Computed values

At the GGA-PBEsol level, AlRuAuNi (#47) (at p = 9 GPa) shows a volume of 12.9 Å^3/atom.
According to LDA, InCu (#166) (at p = 20 GPa) has a density of states N(E) averaged over approximately EF ± 0.2 eV of 0.320 states/eV per atom and a mean Fermi speed of 11.73 10⁵ m/s.
At the GGA-PBEsol level, a free-standing 2D crystal of Sn₂SSe₃ (remark: doubtful) shows a conduction-band effective mass of 0.33 m0.
At the r2SCAN+rVV10 level, NbTaPdSe₆ (#8) shows a distance from tantalum to the closest atom in its first coordination shell of 2.600 angstrom and a longest Ta bond length in the first coordination shell of 2.731 angstrom.
At the PBE+U level, Ga₄MnSrO₈ (#44) shows a cell parameter a of 7.991 angstrom, a b of 9.130 angstrom and a c lattice constant of 5.139 angstrom.
According to GGA-PBEsol, Na4TiSiF12 (R-3m) (remark: doubtful) has a conduction-band effective mass of 7.47 m0.
According to AM05, cubic barium zirconate has a volume of 14.8 Å^3/atom. When BaZrO3 (Pm-3m) is measured, the volume is 14.73 Å³/atom (diffraction).
At the optB88-vdW level, CuLiH₂ (#123) shows a volume of 7.5 Å^3/atom.
At the GGA-PBEsol level, O3-type sodium chromium disulfide shows a cell parameter a of 3.537 angstrom, a c lattice constant of 19.24 angstrom, a crystallographic density Dx of 3.324 g/cm3 and a mean nearest-neighbor separation of 2.505 angstrom. As measured, it has a = 3.55, c = 19.5 Å (caswellsilverite) and a density of 3.3 g/cm³ (caswellsilverite, calculated from cell, X-ray).
At the GGA-PBE level, S (P3121) (remark: doubtful) shows a volume of 32.3 Å^3/atom. Experimentally, S (Fddd) has a volume of 25.76 Å³/atom (298 K, diffraction).
According to LDA, RhSc₆Te₂ (#189) has a calculated electronic band gap of 0.00 eV. When RhSc6Te2 (P-62m) is measured, the band gap is 0 eV (a metal, no gap).
At the GGA-PBE level, RuIr (#166) shows a volume of 14.1 Å^3/atom.
According to r2SCAN+rVV10, a free-standing 2D crystal of gallium telluride (biaxial strain ε∥ = +1%) has a valence band maximum below the vacuum level of 5.50 eV.
According to GGA-PBE, monoclinic hafnium oxide (#14) (at p = 9 GPa) has a conduction-band effective mass of 1.32 m0.
At the GGA-PBE level, 2H-tungsten diselenide (applied [1-100]–[0001] shear of +4.5%) shows a hole effective mass (harmonic mean over directions) of 0.825 m0. In experiments on WSe2 (single layer, P63/mmc), the hole mass is 0.54 m_e (monolayer, film, ARPES).
According to PW91, Zn₁₂MoW (#166) (-4.5% (0001) biaxial strain) has a net magnetic moment μ of 0.01 μ_B/atom.
At the r2SCAN+D3(BJ) level, zirconium triselenide (#11) (uniaxial strain ε = +0.75% along [100]) shows a cell parameter a of 5.466 angstrom, a b of 3.756 angstrom, a c lattice constant of 9.463 angstrom, a crystallographic density Dx of 5.658 g/cm3, a mean nearest-neighbor separation of 2.539 angstrom and a distance from selenium to the closest atom in its first coordination shell of 2.346 angstrom. Experiment gives ZrSe3 (P21/m) a = 5.415, b = 3.753, c = 9.473 Å (295 K, powder X-ray diffraction, on the paper's own axes).
At the SevenNet-l3i5 (machine-learned potential) level, pyrite-type ruthenium disulfide shows a volume of 15.1 Å^3/atom. Experimentally, RuS2 (Pa-3) has a volume of 14.72 Å³/atom (diffraction).
According to HSE06@PBE, In4Ga2P3As3 (Cm) (-2.25% uniaxial strain along [001]) has a calculated min. direct gap of 0.958 eV.
According to PET-OMAD-S (machine-learned potential), Al₅GaP₆ (#8) has a volume of 20.4 Å^3/atom.
According to MACE-MPA-0 (machine-learned potential), PbHgTe2 (R-3m) has a ΔEf of -0.21 eV per atom.
According to GGA-PBE, gallium nitride (at the lattice parameters of AlN) has a C33 of 450.2 GPa, a C44 of 90.80 GPa, a νH of 0.322, a polycrystalline longitudinal sound velocity of 7.818 km s⁻¹, a transverse sound velocity vt of the polycrystalline aggregate of 4.003 km s⁻¹ and an elastic-constant Debye temperature TD of 607.1 K. As measured, unstrained GaN (P63mc) has a Poisson's ratio of 0.18 (single crystal, 298 K), a longitudinal speed of sound of 7.8 km/s (from the single-crystal elastic constants), a transverse speed of sound of 4.44 km/s (from the single-crystal elastic constants) and a Debye temperature of 653 K (single crystal, from elastic constants, average of measured single-crystal elastic constants). As measured, unstrained GaN (wurtzite, P63mc) has a C33 of 387 GPa (300 K) and a C44 of 105 GPa (single crystal, bulk).
At the PBE+D3(BJ) level, CdI2-type tin diselenide (-2% (0001) biaxial strain) shows an out-of-plane strain normal to (0001) of 2.050 %.
At the GGA-PBEsol level, CrHfN₂ (#187) shows a volume of 9.8 Å^3/atom.